monoclinic CuNb2O6 (P21/c): theory against experiment

### Volume
| source | value | notes |
|---|---|---|
| lab | 11.35 Å³/atom | diffraction |
| hybrid DFT (HSE06) | 11.49 Å³/atom | calculated |
| DFT (r2SCAN) | 11.42 Å³/atom | calculated |
| r2SCAN+U | 11.43 Å³/atom | calculated |